Simulation summary

| formula | space group | system | experimental value | theory | remark | result |
|---|---|---|---|---|---|---|
| β-V2O5 | P21/m | +2.4% uniaxial strain along [100], other dimensions held | unstrained V2O5 (P21/m): highest zone-centre phonon 1017 cm⁻¹ (powder, Raman spectroscopy) | r2SCAN+D3(BJ) | without LO-TO splitting | top zone-centre optical mode 1100 cm^-1 |
| LaRu2Ge2 | I4/mmm | - | - | SCAN+rVV10 | - | density of states within about 0.2 eV of the Fermi energy 0.399 states/eV per atom |
| MnNbTa | Imma | on the lattice of TaVMn | - | r2SCAN+rVV10 | - | density of states within about 0.2 eV of the Fermi energy 0.913 states/eV per atom |
| CuAgPS₄ | I4̄ | -4.5% biaxial strain in the (001) plane, other dimensions held | - | PET-OMAD-S (machine-learned potential) | - | strain energy 23.09 meV per atom; half-trace of the in-plane stress tensor (compression negative) -4.265 GPa |
| Tl₂HgCl₂ | I4/mmm | - | - | PBEsol | - | electron effective mass m* 0.32 m_0 |
| AlCu₂Ta | Fm3̄m | - | - | LDA | - | lowest optical phonon frequency at Γ (imaginary shown as negative) 151.5 cm^-1 |
| PF3 | Ama2 | at 2 GPa | - | PBEsol+D3(BJ) | - | calculated bandgap energy 5.4 eV |
| cubic perovskite TaKO₃ | - | started as P4mm | smallest direct gap 4.35 eV (single crystal, spectroscopic ellipsometry) | HSE06 | - | calculated minimum direct energy gap 4.188 eV |